Calculated properties

crystal & symmetry & system & method & remark & calculated electronic band gap [eV] & lab value \\
\hline
CoNi₃Cu₂Sn₂ & #69 & at 3 GPa & HISS & - & 0.00 & - \\
BaB₂HfO₆ & #148 & +2% uniaxial strain along [11-20], other dimensions held & HSE06 & - & 6.51 & - \\
NbV5Ir2 & P-4m2 & - & r²SCAN+SOC & - & 0.00 & - \\
AlB2-type CaSi₂ & - & at 2.5 GPa & HSE06 & - & 0.00 & CaSi2 (3-layer polytype, R-3m) at ambient pressure: band gap = 0 eV (metallic, no gap) \\
Li₂SOH₂ & #31 & - & WC & doubtful: it relaxed to a cell whose proportions differ from the given one's by over 8% & 3.17 & - \\
wolframite-type InTaO₄ & - & - & LDA & - & 3.57 & - \\
ordered PbS₀.₇₅Te₀.₂₅ & #38 & - & LDA & doubtful & 0.00 & - \\
LiO & #187 & +1.5% shear strain between [0001] and [11-20] & HSE06 & - & 4.11 & unstrained LiO (P63/mmc): optical gap = 3.0 eV (powder, 295 K, UV/Vis diffuse reflectance) \\